Simulation summary

Task: estimate the DFT-PBEsol result for InN4Sc2Y in Cmmm, no. 65 (remark: doubtful).
Answer: static dielectric constant ε0 105.5

Task: estimate the r2SCAN+D3(BJ)-ATM result for ordered In0.8Ga0.2P in I-4, no. 82 (remark: doubtful).
Answer: static dielectric constant ε0 12.4

Q: What does r2SCAN+D4 give for CaF2SSr in P4/mmm, no. 123 ((2,2) superlattice)?
A: The static dielectric constant ε0 is 17.1.

Task: estimate the DFT-r2SCAN result for Ca2SnF8 in C2/m (+2.25% shear strain between [010] and [001]).
Answer: static dielectric constant ε0 7.1

Task: estimate the DFT-r2SCAN result for Ag3SSe3Ta in R3m, no. 160 (under biaxial strain of -2.25% in the (0001) plane).
Answer: static dielectric constant ε0 5.4

Task: estimate the DFT-PBEsol result for Al2Ca2S5 in Ima2, no. 46.
Answer: static dielectric constant ε0 14.0

Task: estimate the DFT-r2SCAN result for LaO8Ta2Y in P2, no. 3.
Answer: static dielectric constant ε0 17.2

Q: What does DFT-PBEsol give for ordered In0.5Al0.25Ga0.25P0.75As0.25 in Cm, no. 8 (under biaxial strain of +0.5% in the (010) plane) (remark: doubtful)?
A: The static dielectric constant ε0 is 13.6.

Q: What does DFT-PBEsol give for BBaTe3 in P1, no. 1 (remark: doubtful)?
A: The static dielectric constant ε0 is 13.1.

Q: What does DFT-r2SCAN give for AgAl3As2Te2 in P-4m2, no. 115 (under biaxial strain of +1.6% in the (100) plane) (remark: doubtful)?
A: The static dielectric constant ε0 is 10.1.

Task: estimate the DFT (LDA) result for ordered Mg0.75Hg0.25S0.5Se0.5 in R3m, no. 160 (remark: doubtful).
Answer: static dielectric constant ε0 9.4

Task: estimate the DFT (LDA) result for MgO ([001], [110] shear strain component = +4.5%).
Answer: static dielectric constant ε0 9.4
Measurements on unstrained MgO (Fm-3m) find a static permittivity of 9.8 (bulk).

Task: estimate the DFT-PBEsol result for LaTe2 in C2/m, no. 12 (+1.5% [100] uniaxial strain, lateral dimensions fixed) (remark: doubtful).
Answer: static dielectric constant ε0 26.4

Q: What does DFT-PBEsol give for ordered MgS0.25Se0.75 in Pm-3m, no. 221 (uniaxial [001] strain of -1%)?
A: The static dielectric constant ε0 is 19.1.

Task: estimate the DFT-PBEsol result for CuLuOTe in P4/nmm, no. 129.
Answer: static dielectric constant ε0 19.8

Q: What does DFT-PBEsol give for ordered MgHf0.5Ti0.5O3 in R3, no. 146 (uniaxial [0001] strain of -0.75%)?
A: The static dielectric constant ε0 is 21.9.

Q: What does r2SCAN+D4 give for Cl6SrTh in R-3, no. 148 ([11-20], [0001] shear strain component = +2.25%)?
A: The static dielectric constant ε0 is 7.3.

Task: estimate the DFT-r2SCAN result for Au2BrCs3 in P4/mmm, no. 123.
Answer: static dielectric constant ε0 7.9

Q: What does DFT-r2SCAN give for Ba4ClHN2 in R-3m, no. 166?
A: The static dielectric constant ε0 is 54.8.

Q: What does DFT-r2SCAN give for cubic Hf3N4 in I-43d (-3% uniaxial strain along [110]) (remark: doubtful)?
A: The static dielectric constant ε0 is 39.4.
As measured, Hf3N4 (amorphous) has a static permittivity of 30 (film, grown by atomic layer deposition).

Task: estimate the DFT-r2SCAN result for CsO3RbSn2 in R-3m, no. 166.
Answer: static dielectric constant ε0 9.0

Task: estimate the r2SCAN+D3(BJ)-ATM result for BeMgTe4Zn2 in P3m1, no. 156.
Answer: static dielectric constant ε0 9.0

Q: What does DFT-PBEsol give for CaSiTeO6 in P-6c2?
A: The static dielectric constant ε0 is 9.4.

Task: estimate the DFT-PBEsol result for As2B4PSb in Pmm2, no. 25 (remark: doubtful).
Answer: static dielectric constant ε0 10.7

Task: estimate the DFT-PBEsol result for AgAs2AuCs4 in C2/m, no. 12 (remark: doubtful).
Answer: static dielectric constant ε0 13.5

Task: estimate the DFT-PBEsol result for Cl6K2LaRb in R3, no. 146.
Answer: static dielectric constant ε0 5.5

Task: estimate the DFT-r2SCAN result for O6PbSSr in P312, no. 149.
Answer: static dielectric constant ε0 14.6

Task: estimate the DFT-PBEsol result for AgORb5STe in P4mm, no. 99.
Answer: static dielectric constant ε0 8.9

Q: What does r2SCAN+D3(BJ) give for HfMgO3 in C2/m, no. 12?
A: The static dielectric constant ε0 is 15.3.

Q: What does DFT-PBEsol give for HgO3Sr2 in I4/mmm, no. 139 (remark: doubtful)?
A: The static dielectric constant ε0 is 41.4.

Q: What does DFT-r2SCAN give for ordered Mg0.25Zn0.75Se in P-4m2, no. 115?
A: The static dielectric constant ε0 is 8.7.

Task: estimate the DFT-PBEsol result for GeO2 in C2/c, no. 15.
Answer: static dielectric constant ε0 8.4
In experiments on GeO2 (P42/mnm), the static permittivity is 14.5 (single crystal, in the basal plane, infrared reflectance).